Y3Zn2Ga (P4/mmm, tetragonal), neutral O in an interstitial position (O_i), 24-atom cell; DFT (r2SCAN); maximum displacement of a host atom from its unrelaxed position: 0.340 Å
In5Ga3Se8 (Pm, monoclinic), neutral Se monovacancy (VSe) (site 8 of 8), 32-atom cell, from the pure elements; TM (remark: doubtful: it includes the strain energy of another functional's geometry); E_f: 2.25 eV
RbTlIn2I3Cl (Pm, monoclinic); hybrid DFT (HSE06); bulk elastic modulus: 9 GPa
rock-salt SrO, O-site Br (BrO), 1 in 16; DSH (remark: doubtful); total spin moment per cell: 0.000 μ_B; largest local spin magnetic moment μ_spin: 0.000 μ_B
TiWCo8Al2 (P3m1, trigonal); DFT-PBEsol; electronic density of states near the Fermi level (within about 0.4 eV): 1.262 states/eV per atom; spin polarization near the Fermi level: -9.44 %; largest local spin magnetic moment μ_spin: 0.778 μ_B
Yb2Au2Pb (P4/mbm), Sn substituting for Pb, 1 in 6; DFT (r2SCAN); a-axis lattice constant: 7.979 Å; c lattice constant: 3.773 Å; average distance from the dopant site to its 14 nearest neighbors: 3.424 Å; relative change in mean atomic volume: -0.493 %
SmCuO2 (R-3m), (11-20) surface, 3.6 Å film; PBEsol+SOC; WF: 3.84 eV
RaPbTeO6 (P312), (11-20) surface, 5.5 Å film; DFT (r2SCAN); electron affinity χ: 5.07 eV
Ti8PbSi3N4 (R-3m, rhombohedral); DFT-PBEsol; electronic density of states near the Fermi level (within about 0.4 eV): 0.692 states/eV per atom; VRH shear modulus G: 44.32 GPa; Young's modulus (Voigt–Reuss–Hill average): 122.5 GPa; stiffness matrix element C11: 252.3 GPa; stiffness matrix element C12: 133.9 GPa; stiffness matrix element C13: 116.8 GPa
TiRhCu2 (I4/mmm, tetragonal), (100)-oriented surface, 3.6 Å film; PBEsol+DMFT; largest long-lived d-shell local moment in the paramagnetic state: 0.231 μ_B; largest instantaneous d-shell magnetic moment: 1.624 μ_B; mass enhancement m*/m: 1.178
NaSrLaF6 (P3, trigonal), neutral H in an interstitial position (H_i), 27-atom cell, from the pure elements; PBEsol+D3(BJ) (remark: doubtful: it includes the strain energy of another functional's geometry); E_f: 2.41 eV
InAl4P4As (Imm2), (010) surface, 7.9 Å film; DFT-PBEsol; computed E_gap: 0.79 eV
Mg4In3 (P63/m, hexagonal), Mg-site Ag (AgMg) (next to 9 In and 3 Mg), 1 in 16; DFT (r2SCAN); electronic density of states near the Fermi level (within about 0.4 eV): 0.370 states/eV per atom
LaCu4In (F-43m); DFT-PBEsol; bulk elastic modulus: 106 GPa
Ni3CuAl2 (P4/mmm, tetragonal), neutral Ni-on-Cu antisite defect (NiCu), 24-atom cell, from the pure elements; PET-OMat-S (machine-learned potential); E_f: 0.10 eV
L12 NbRu3 (Pm-3m), Pb substituting for Nb, 1 in 8; r2SCAN-L; electronic density of states near the Fermi level (within about 0.4 eV): 1.154 states/eV per atom
tetragonal ZrAl3, (100)-oriented surface, 6.0 Å film; DFT (r2SCAN); electronic density of states near the Fermi level (within about 0.2 eV): 0.638 states/eV per atom
Zr4Ag (I4/mmm, tetragonal), (001)-oriented surface, 10.6 Å film; rev-vdW-DF2 (remark: doubtful: it includes the strain energy of another functional's geometry); surface energy: 1.59 J/m^2
Zr4N3 (I4/mmm, tetragonal), (100)-oriented surface, 6.8 Å film; DFT (r2SCAN); computed E_gap: 0.00 eV
Sc3Ru2Al (P4/mmm, tetragonal), (101)-oriented surface, 9.2 Å film; hybrid DFT (HSE06); computed E_gap: 0.00 eV
L12 ZrPt3 (Pm-3m, cubic); DFT (r2SCAN); cell volume per atom: 16.3 Å3/atom; vs experiment: volume 15.88 Å³/atom (diffraction)
Sn4Ge3Si5 (P3m1, trigonal), Si-site As (AsSi) (site 5 of 5), 1 in 15; DFT (r2SCAN) (remark: doubtful); total spin moment per cell: 0.297 μ_B; largest local spin magnetic moment μ_spin: 0.026 μ_B
RuCoNi2 (P-6m2); DFT-PBEsol; cell volume per atom: 11.3 Å3/atom
Zr2TiSn2Se10 (P3m1), neutral Sn-on-Zr antisite (site 1 of 2), 45-atom cell, from the pure elements; rVV10; E_f: 3.56 eV
Zr2Ta2MoC5 (C2/m, monoclinic); r2SCAN+SOC; electronic density of states near the Fermi level (within about 0.4 eV): 0.276 states/eV per atom
Ca2Pd2Ge (C2/c), (100) surface, 9.4 Å film; hybrid DFT (HSE06); electronic density of states near the Fermi level (within about 0.2 eV): 0.360 states/eV per atom
GaBNP (Pmc21, orthorhombic), neutral P monovacancy (VP), 32-atom cell, from the pure elements; PET-OMat-S (machine-learned potential); E_f: 2.59 eV
PtAl4Si (P4/mmm, tetragonal), Si-site Ga (GaSi), 1 in 4; M11-L; electronic density of states near the Fermi level (within about 0.4 eV): 0.275 states/eV per atom
AuAsTe (C2/m, monoclinic), (100)-oriented surface, 11.8 Å film; MS0 (remark: doubtful: it includes the strain energy of another functional's geometry); surface energy: 0.27 J/m^2
WMo3S2Se6 (Pm, monoclinic), neutral Mo monovacancy (VMo) (site 3 of 3), 24-atom cell, from the pure elements; rVV10 (remark: doubtful: the cell, or its vacuum, may be too small for this result); E_f: 4.77 eV
Sn2GeSi (P-3m1); MACE-MPA-0 (machine-learned potential); cell volume per atom: 28.4 Å3/atom
Zr3N2S (P63/mmc, hexagonal), neutral N self-interstitial (N_i), 48-atom cell, from the pure elements; hybrid DFT (HSE06) (remark: doubtful: it includes the strain energy of another functional's geometry); E_f: 2.05 eV